Computed values

compound; symmetry; system; theory; remark; mean atomic volume [Å^3/atom]; experiment
elemental sulfur (S); P42/mnm; -; HSE06+D3(BJ); -; 21.6; S (Fddd): volume 26.15 Å³/atom (293 K, diffraction)
Ti3InN; Pm-3m; -1% biaxial strain in the (001) plane; PBEsol; -; 14.3; -
CsMg3ZnSbAs2; Pmm2; -; PBEsol; -; 27.0; -
TlPbBr3; R-3c; -; PBEsol; -; 36.4; -
MoCu3Te4; P-43m; -; PBEsol; -; 24.1; -
zinc metasilicate (ZnSiO3); R-3c; -; r²SCAN; -; 8.4; ZnSiO3 (C2/c): volume 11.05 Å³/atom (diffraction)
Ni3Sn-type Ni3In; -; at a pressure of 16 GPa; HSE06; doubtful; 11.9; -
Hf2Si; I4/mcm; -1.5% uniaxial strain along [100]; PBEsol; -; 18.0; -
Mn3Pb; P63/mmc; at a pressure of 2 GPa; HSE06; -; 19.1; -
MgHg2ZnTe4; I-4; -; HSE06; -; 33.2; -
cubic niobium stannide; -; +2.4% uniaxial strain parallel to [001]; MACE-MPA-0 (machine-learned potential); -; 19.2; unstrained Nb3Sn (Pm-3n): volume 18.49 Å³/atom (diffraction)
Li2ZnGeS2Se2; Fmm2; -; PBEsol; -; 21.0; -
YRuAu; Imma; -; PBEsol; -; 18.5; -
InBi2S4; Pbam; -; MACE-MPA-0 (machine-learned potential); doubtful: it relaxed to a cell whose proportions differ from the given one's by over 8%; 26.8; -
TaVIr10; Imm2; -; SG4; -; 14.2; -
MgRh4ZnGa2; I-4m2; -; r²SCAN; -; 13.7; -